Computed values

SOGGA11 predicts that Ag₄NiMgSi₂S₈ [Amm2, orthorhombic] (remark: doubtful: it includes the strain energy of another functional's geometry) has a formation enthalpy of -0.33 eV/atom. hybrid DFT (HSE06) predicts that rock-salt NbC [Fm-3m] (+2.25% shear strain between [110] and [001]) (remark: doubtful: the differences between the cells may be largely numerical noise or rounding) has a density of states N(E) averaged over approximately EF ± 0.2 eV of 0.286 states/eV per atom and an average vF of 10.24 10⁵ m/s. HSE12+SOC predicts that the lead cadmium telluride Pb₃CdTe₄ [R-3m, rhombohedral] ((0001) in-plane biaxial strain of -1.2%) has a calculated smallest direct gap of 0.581 eV. hybrid DFT (HSE06) predicts that Be2NiPdO6 [R3] has a calculated smallest direct gap of 2.884 eV. DFT-PBEsol gives Li2Tl2SiS6 [Cc] a cell volume per atom of 22.1 Å3/atom. DFT-PBEsol predicts that the zirconium nickel silicide ZrNiSi₂ [Cmcm, orthorhombic] has a formation enthalpy of -0.84 eV/atom. r2SCAN+D3(BJ) predicts that C18H8N4O2 [C2/m] has a length of lattice vector a of 10.34 angstrom, a b of 15.96 angstrom, a lattice parameter c of 3.719 angstrom, a calculated density of 1.694 g/cm^3, a mean NN distance of 1.201 angstrom and a lattice angle β of the conventional cell of 94.09 degrees. Measurements on C18H8N4O2 (C2/m) find a = 10.591, b = 16.035, c = 3.802 Å (296 K, X-ray diffraction, on the paper's own axes). DFT-PBEsol predicts that FeLuNO [P4/mmm, tetragonal] has a bulk modulus B of 174 GPa. DFT-PBEsol predicts that the molybdenum copper selenide MoCu₃Se₄ [P-43m, cubic] has a formation enthalpy of -0.25 eV/atom. CHGNet 0.3.0 (machine-learned potential) predicts that B₂Al₅P₇ [R3m, rhombohedral] (at 8 GPa) (remark: doubtful: it relaxed to a cell whose proportions differ from the given one's by over 8%) has a cell volume per atom of 16.3 Å3/atom. BLYP gives LiGeBiSe₃ [P3m1, trigonal] (50% unlike-species pairs, P3m1 ordering) a cell volume per atom of 28.4 Å3/atom. TM gives C₂₂H₁₂N₂O₂S [P-1, triclinic] (at 4 GPa) a calculated band-gap energy of 0.63 eV. GFN1-xTB (tight binding) gives intermetallic VRu₈ [I4/mmm, tetragonal] a lowest Γ-point phonon frequency excluding acoustic modes (imaginary reported as negative) of 113.8 1/cm. r2SCAN+rVV10 gives Ga₅B₃N₇P [P3m1, trigonal] a formation enthalpy of -0.43 eV/atom. hybrid DFT (HSE06) gives intermetallic Fe₃Co₄ [R3, rhombohedral] a density of states N(E) averaged over approximately EF ± 0.2 eV of 0.260 states/eV per atom, a spin polarization near the Fermi level of -24.69 % and a largest single-site spin moment (m_max) of 3.146 μB. BLYP gives ordered SnCd₃Se₃Te₀.₅S₀.₅ [Imm2, orthorhombic] (at the lattice parameters of Sn₂Ge₆Se₆TeS) a density of states N(E) averaged over approximately EF ± 0.4 eV of 0.150 states/eV per atom. DFT-PBEsol gives Au4Ga4TeSe7 [Pm] a cell volume per atom of 26.4 Å3/atom. MACE-MPA-0 (machine-learned potential) predicts that the indium bismuth oxide InBiO₂ [C2/c, monoclinic] (remark: without LO-TO splitting) has a maximum zone-center phonon frequency (no LO-TO splitting) of 473 1/cm. DFT-PBEsol gives Ca₂N₂Br [C2/c, monoclinic] a cell volume per atom of 17.6 Å3/atom. hybrid DFT (HSE06) gives intermetallic MnCr₂Co₃ [C2/m, monoclinic] (remark: without LO-TO splitting) a maximum zone-center phonon frequency (no LO-TO splitting) of 315 1/cm. WC predicts that the barium vanadium cobalt phosphide BaVCoP₂ [I-4m2, tetragonal] has a density of states N(E) averaged over approximately EF ± 0.2 eV of 0.902 states/eV per atom, a spin polarization near the Fermi level of 35.67 % and a largest single-site spin moment (m_max) of 0.501 μB. r2SCAN+D3(BJ) predicts that Ge₃SSe₃Te₂ [P3m1, trigonal] has a cell volume per atom of 23.9 Å3/atom. DFT (r2SCAN) predicts that intermetallic YLi₂Sn₂ [P4/nmm, tetragonal] (remark: doubtful: it relaxed to a cell whose proportions differ from the given one's by over 8%) has a density of states N(E) averaged over approximately EF ± 0.2 eV of 0.380 states/eV per atom. DFT-PBEsol gives Sc4Mn2Fe2Si3Ge [Pm] (+1.5% biaxial strain in the (010) plane) a density of states N(E) averaged over approximately EF ± 0.4 eV of 0.722 states/eV per atom, a spin polarization near the Fermi level of -2.90 %, a largest single-site spin moment (m_max) of 1.516 μB, an elastic strain energy of 2.620 meV per atom and an average in-plane stress (tensile positive) of 1.986 GPa. DFT (r2SCAN) gives intermetallic Co₄Pd₅PtNi₂ [P1, triclinic] (25% unlike-species pairs, P1 ordering) a calculated density of 11.34 g/cm^3, a mean NN distance of 2.520 angstrom, a length of lattice vector a of 5.340 angstrom, a b of 5.344 angstrom and a lattice parameter c of 6.893 angstrom. MS-PBEl gives the zirconium carbide Zr₆C [P-31m, trigonal] a density of states N(E) averaged over approximately EF ± 0.2 eV of 0.846 states/eV per atom. rMS-RPBEl predicts that CoLiC₂O₆ [R-3, rhombohedral] has a CBM effective mass of 3.60 m₀. DFT (LDA) gives Al₃BNP₃ [Cm, monoclinic] ((010) in-plane biaxial strain of +1%) (remark: doubtful: the gap is so narrow that the bands may be crossed or inverted) a calculated band-gap energy of 0.02 eV. SevenNet-l3i5 (machine-learned potential) gives the yttrium manganese chromium silicide Y₂Mn₃CrSi₄ [P-4m2, tetragonal] a lowest Γ-point phonon frequency excluding acoustic modes (imaginary reported as negative) of 74.97 1/cm. BEEF-vdW predicts that intermetallic Y₄PtAl₃ [Pmm2, orthorhombic] has a cell volume per atom of 24.1 Å3/atom. vdW-DF2 predicts that VZr₂S₄Se₂ [Cm, monoclinic] (remark: doubtful: it includes the strain energy of another functional's geometry) has a formation enthalpy of -1.36 eV/atom. r2SCAN+rVV10 gives the lithium titanium iodide Li₂TiI₆ [P-31m, trigonal] a calculated band-gap energy of 1.15 eV.